DFT results

According to r2SCAN, hexagonal lithium antimonide (at 3 gigapascals) has a volume of 18.2 Å³ per atom. When Li3Sb (P63/mmc) at ambient pressure is measured, the volume is 19.88 Å³/atom (diffraction).
According to PBEsol, Ba₆AgIn (P6̄m2, no. 187) (remark: doubtful) has a volume of 41.5 Å³ per atom.
According to PET-OMat-S (machine-learned potential), ScTe₂Sb₃Se (R3m, no. 160) (biaxial ε_∥ = -2%, (101̄0) plane) has a volume of 28.9 Å³ per atom.
According to PBE+D4, BiSb (P63/mmc) has a volume of 31.6 Å³ per atom.
According to PBE, Ge2STe (Cm) (+2% biaxial strain in the (001) plane) has a volume of 25.7 Å³ per atom.
At the PBEsol level, InBi (P4/mmm) shows a volume of 28.6 Å³ per atom. Experiment gives InBi (P4/nmm) a volume of 29.88 Å³/atom (diffraction).
According to PBEsol, ordered ZnS₀.₇₅Se₀.₂₅ (P3m1, no. 156) has a volume of 20.0 Å³ per atom.
According to PBE, CaCuOS (Pmmm, no. 47) (at 10 gigapascals) has a volume of 14.9 Å³ per atom.
At the PBEsol level, Ti₃CrN₄ (C2/m, no. 12) shows a volume of 9.0 Å³ per atom.
At the RPBE level, BTaC₂ (P6₃mc, no. 186) shows a volume of 10.8 Å³ per atom.
At the PBE level, ZrWN2 (P-6m2) (+3% uniaxial strain along [0001]) shows a volume of 11.2 Å³ per atom.
According to r²SCAN+rVV10, indium monotelluride (InTe) (P6₃/mmc, no. 194) (uniaxial strain ∥ [112̄0]: -0.75%) has a volume of 35.8 Å³ per atom. Experiment gives unstrained InTe (Fm-3m) a volume of 29.22 Å³/atom (diffraction).
At the PET-OMat-S (machine-learned potential) level, Si₈C₃Ge₅ (Cm, no. 8) shows a volume of 17.0 Å³ per atom.
At the LDA level, InBSb₂ (P4̄m2, no. 115) shows a volume of 24.5 Å³ per atom.
At the PET-MAD-S 1.6 (machine-learned potential) level, Sc₃YBN₅ (R3m, no. 160) shows a volume of 10.8 Å³ per atom.
According to PBE+D3(BJ), alpha-quartz SiO2 (P3121) (-1.5% biaxial strain in the (0001) plane) has a volume of 12.3 Å³ per atom. In the lab, unstrained SiO2 (P3221) shows a volume of 12.55 Å³/atom (diffraction).